Simulation summary

compound	space group	system	theory	result	observed
MnCoPtPd	Pmmm	on the lattice of MnCoPtNi	DFT (PBEsol)	net magnetic moment μ 1.08 Bohr magnetons per atom	-
LaScO3	I4/mcm	at 5 GPa	DFT (PBEsol)	cell volume per atom 12.6 Å³ per atom	LaScO3 (Pnma) at ambient pressure: volume = 13.31 Å³/atom (diffraction)
Zr2Al3C4	P63/mmc	-	DFT (PBEsol)	E_f -0.53 eV/atom	-
Sc2BiSbSe4Te2	-	two-dimensional (2D) nanosheet, +1% biaxial strain in its plane	WC	average electron effective mass 0.17 m₀	-
GeS	-	two-dimensional (2D) nanosheet, -1% biaxial strain in its plane	MACE-MPA-0 (machine-learned potential)	frequency of the lowest Γ-point optical mode (negative values denote imaginary frequencies) 83.08 cm-1	-
wurtzite CdSe	P63mc	-0.75% biaxial strain in the (0001) plane	vdW-DF-C09	computed minimum direct energy gap 0.676 eV	unstrained CdSe (P63mc): band gap = 1.7 eV (bulk)
WVS4	P-6m2	+1.5% biaxial strain in the (10-10) plane	PBE+D3(BJ)	computed band gap Eg 0.00 eV	-
antifluorite Li2Se	-	-	DFT (PBE)	a-axis length 6.005 Å; ρ_calc 2.848 g cm⁻³; nearest-neighbor distance averaged over all atoms 2.600 Å; smallest first-neighbour distance of selenium 2.600 Å; first-shell Se bond distance (max.) 2.600 Å	a = 6.017 Å (295 K), density = 2.83 g/cm³ (fluorite, X-ray)
WMo2Si6	C222	-1.6% uniaxial strain along [010]	DFT (PBEsol)	strain-induced change in total energy 4.591 meV atom⁻¹; applied uniaxial stress (σ > 0 for tension) -6.922 GPa	-
Hg4SSeTe2	P3m1	+0.8% uniaxial strain along [0001]	Stillinger-Weber (force field)	cell volume per atom 30.0 Å³ per atom	-
Ta5MoC6	P-3m1	-	PET-MAD-S 1.6 (machine-learned potential)	cell volume per atom 11.0 Å³ per atom	-
SnGeO4	P-421m	-	hybrid DFT (HSE06)	computed minimum direct energy gap 2.832 eV	-